First-principles data

## NiAs-type aluminum arsenide [P6$_3$/mmc], [0001] axis strained uniaxially by +2%
r2SCAN results
density of states N(E) averaged over approximately E$_F$ ± 0.2 eV: 0.194 states/eV per atom
mean carrier speed at the Fermi energy: 6.219 10⁵ m/s
uniaxial stress (+ tensile, − compressive): 2.221 GPa

## Mo$_3$WS$_2$Te$_6$ [Imm2], under biaxial strain of +1.5% in the (010) plane, other dimensions fixed
r2SCAN+rVV10 results
conduction-band effective mass: 0.59 m_0

## MoGa2SbO8 [Cmmm]
PBEsol results
remark: not the ground state
density of states N(E) averaged over approximately E$_F$ ± 0.4 eV: 0.087 states/eV per atom
spin polarisation near the Fermi level: 35.96 %
largest local magnetic moment (spin contribution): 0.763 Bohr magnetons

## PdFeCaGe$_2$ [I$\bar{4}$m2]
r2SCAN results
remark: not the ground state
total magnetic moment per atom: 0.6 μB/atom

## C$_5$H$_8$BrIN$_2$OSe [P$\bar{1}$]
SevenNet-l3i5+D3(BJ) (machine-learned potential) results
remark: without LO-TO splitting
maximum zone-center phonon frequency (no LO-TO splitting): 3275 1/cm

## Cs$_2$GeClBr$_3$ [Immm]
HSE06 results
ΔE$_f$: -1.5 eV/atom

## Y2Zr2O7 [Fd-3m], +1.2% uniaxial strain along [001]
PBEsol results
E$_{strain}$: 1.460 meV atom⁻¹
uniaxial stress (+ tensile, − compressive): 3.091 GPa

## ZnTiLa$_2$As$_2$O$_2$ [P$\bar{4}$m2], [100] axis strained by +1.5%, remaining dimensions unchanged
LDA results
density of states N(E) averaged over approximately E$_F$ ± 0.2 eV: 0.554 states/eV per atom

## Zn$_2$HgCdTe$_4$ [Pm]
PBEsol results
incompressibility: 46 GPa

## NbPb$_2$ScO$_6$ [Amm2]
r2SCAN results
directionally averaged hole effective mass (harmonic mean): 0.622 m_0

## copper(II) sulfide (CuS) [P6$_3$/mmc]
PBEsol results
volume: 14 Å^3/atom
observed: CuS (Cmcm): volume = 16.71 Å³/atom (8 K, diffraction)

## Cr$_3$Ge [Fm$\bar{3}$m]
PBEsol results
density of states N(E) averaged over approximately E$_F$ ± 0.2 eV: 0.882 states/eV per atom
mean carrier speed at the Fermi energy: 2.323 10⁵ m/s
spin polarisation near the Fermi level: -31.27 %
largest local magnetic moment (spin contribution): 1.279 Bohr magnetons

## Ni$_8$W [I4/mmm]
HSE12 results
computed bandgap: 0.0 eV

## Rh$_3$Mn$_2$Sb [P$\bar{3}$m1], biaxially strained by +1.5% in the (0001) plane
mBEEF results
density of states N(E) averaged over approximately E$_F$ ± 0.2 eV: 0.294 states/eV per atom
spin polarisation near the Fermi level: 74.45 %
largest local magnetic moment (spin contribution): 4.067 Bohr magnetons

## Ti2C [P-3m1]
GFN1-xTB (tight binding) results
Voigt–Reuss–Hill shear modulus: 95.10 GPa
E$_{Hill}$: 247.3 GPa
elastic constant C$_{11}$: 328.8 GPa
elastic constant C$_{12}$: 130.5 GPa
elastic constant C$_{13}$: 145.4 GPa
elastic constant C$_{33}$: 358.9 GPa

## ULi$_3$O$_4$ [P2/c]
HSE06 results
remark: doubtful: it includes the strain energy of another functional's geometry
ΔE$_f$: -2.7 eV/atom